Simulation summary

Calculations on TeO2 (space group P42/mbc) with rVV10 yield a V/N of 17 Å3/atom. As measured, TeO2 (P41212) has a volume of 14.70 Å³/atom (diffraction). Calculations on InBiSb2Se2Te4 (space group Pm) with rVV10 yield a V/N of 32 Å3/atom. Calculations on SrAuSn (space group P63/mmc) (on the lattice of BaAuSn) with DFT (LDA) yield a calculated band gap Eg of 0.0 eV. Calculations on 1T-titanium ditelluride (+1.5% shear deformation between [1-100] and [0001]) with optB88-vdW yield an electronic DOS in a window of about ±0.2 eV centered on the Fermi energy of 0.496 states/eV per atom, an average vF of 3.538 10⁵ m/s, an E_strain of 0.302 meV/atom and a shear stress of 0.178 GPa. Calculations on RbHI2 (space group I4/mcm) with DFT-r2SCAN yield a total (electronic + ionic) dielectric constant of 9. With PET-OMat-S (machine-learned potential), we obtain for TiCoNi (space group Imma, no. 74) a highest Gamma-point phonon wavenumber of the calculated cell of 395.9 cm^-1. Calculations on BeZnGe2N4 (space group I-4, no. 82) with PET-OMat-S (machine-learned potential) yield an elastic stiffness coefficient c44 of 155.1 GPa, a ν (Hill average) of 0.228, a longitudinal sound velocity vl (polycrystalline) of 7.738 km s⁻¹, a vt (polycrystal) of 4.591 km s⁻¹ and a θD^el of 690.6 K. With MACE-MPA-0 (machine-learned potential), we obtain for Ni4InSn7 (space group P-43m, no. 215) a Voigt–Reuss–Hill shear modulus of 29.38 GPa, an isotropic Young's modulus in the Voigt–Reuss–Hill (VRH) scheme of 77.87 GPa, a highest Gamma-point phonon wavenumber of the calculated cell of 180.6 cm^-1, a ΔH_mix relative to NiSn2 (Fm-3m) and NiIn2 (Fm-3m) of -14.78 meV/atom, a ν (Hill average) of 0.325 and a longitudinal sound velocity vl (polycrystalline) of 3.792 km s⁻¹. Calculations on KSnS3 (space group P-1, no. 2) (ε_biax = -4.5% in the (001) plane) with WC yield a V/N of 26 Å3/atom. Calculations on MnFeNi10 (space group C2/m) with DFT-r2SCAN yield a V/N of 11 Å3/atom. Calculations on SrGe2Br6 (space group C2/m, no. 12) with vdW-DF-C09 yield a minimum optical phonon frequency ω_min at the Γ point (imaginary modes negative) of 13.02 cm^-1. With WC, we obtain for CeSeH (space group P63/mmc, no. 194) a magnetization M of 0.3 μB/atom. Calculations on Rb4K2OTe2 (space group I4/mmm, no. 139) with r2SCAN+D3(BJ)-ATM yield an E_form of -1.2 eV per atom. With DFT-HSE06, we obtain for B2NP (space group P-4m2, no. 115) a minimum optical phonon frequency ω_min at the Γ point (imaginary modes negative) of 269.6 cm^-1. With DFT-HSE06, we obtain for Pd2AuCu2 (space group C2/m, no. 12) an E_form of -0.2 eV per atom. With DFT-PBEsol, we obtain for ordered Mg0.75Cd0.25O (space group Pmm2, no. 25) (remark: without LO-TO splitting) a highest optical phonon frequency at Γ of 594 cm^-1. Calculations on TiRhGe (space group P63/mmc, no. 194) with DFT-HSE06 yield an E_form of -0.9 eV per atom. With rVV10, we obtain for CdSbBr (space group P21/m) a V/N of 32 Å3/atom. Calculations on Al2B4As5P (space group Cm, no. 8) with DFT-HSE06 yield an E_form of -0.1 eV per atom. Calculations on AgZr2Al (space group P4/mmm, no. 123) with EAM (force field) yield an elastic stiffness coefficient c44 of 35.68 GPa, a ν (Hill average) of 0.401, a longitudinal sound velocity vl (polycrystalline) of 4.422 km s⁻¹, a vt (polycrystal) of 1.796 km s⁻¹ and a θD^el of 220.9 K. Calculations on ZnIn4P4S (space group R3m, no. 160) with DFT-HSE06 yield a calculated band gap Eg of 1.4 eV. With PET-OMAD-S (machine-learned potential), we obtain for K2NbBiO6 (space group Fm-3m, no. 225) a minimum optical phonon frequency ω_min at the Γ point (imaginary modes negative) of 77.08 cm^-1, a lattice thermal conductivity at 300 K, averaged over x, y and z of 6.472 W m⁻¹ K⁻¹ and a mean κ_lat of the monoisotopic crystal at T = 300 K of 6.486 W m⁻¹ K⁻¹. Calculations on rutile germanium dioxide (uniaxially strained by -1% along [110]) with DFT-PBEsol yield a calculated minimum direct band gap of 1.616 eV. In experiments on unstrained GeO2 (rutile, P42/mnm), the band gap is 4.68 eV (10 K, optical absorption). With DFT-r2SCAN, we obtain for Pb3Ge5 (space group Amm2) (on the lattice of Sn3Ge5) (remark: without LO-TO splitting) a highest optical phonon frequency at Γ of 254 cm^-1. Calculations on Tl2HSCl (space group P4mm, no. 99) with DFT-HSE06 yield an E_form of -0.5 eV per atom. With PET-OMAD-S (machine-learned potential), we obtain for CuSnBi (space group P63mc, no. 186) a bulk modulus B0 of 55 GPa. With DD-RSH-CAM, we obtain for GaCl2I (space group C2/m, no. 12) (pressurized to 1.5 GPa) a calculated minimum direct band gap of 5.528 eV. Calculations on CaZnSn (space group P63mc, no. 186) (pressurized to 0.5 GPa) with DFT (LDA) yield a minimum optical phonon frequency ω_min at the Γ point (imaginary modes negative) of 93.32 cm^-1. With DFT (LDA), we obtain for ordered Cs0.5K0.5HBr2 (space group I422, no. 97) a V/N of 28 Å3/atom. With DFT-PBEsol, we obtain for MnW5Si2 (space group P-4m2) a mass density of 15.16 g/cm³, a mean distance to the closest neighbouring atom of 2.462 Å, a unit cell dimension a of 4.880 Å, a c of 4.738 Å, a mean Mn–neighbor distance (14 nearest neighbors) of 2.808 Å and a mean W–neighbor distance (14 nearest neighbors) of 2.809 Å. Calculations on CsCoS2 (space group Immm, no. 71) (uniaxially strained by -2.4% along [001]) with DFT-r2SCAN yield a V/N of 29 Å3/atom. Calculations on wurtzite gallium phosphide (ε_biax = +1% in the (11-20) plane) with DFT-r2SCAN (remark: without LO-TO splitting) yield a highest optical phonon frequency at Γ of 365 cm^-1. As measured, unstrained GaP (zinc blende, F-43m) has a highest zone-centre phonon of 367 cm⁻¹ (Raman spectroscopy).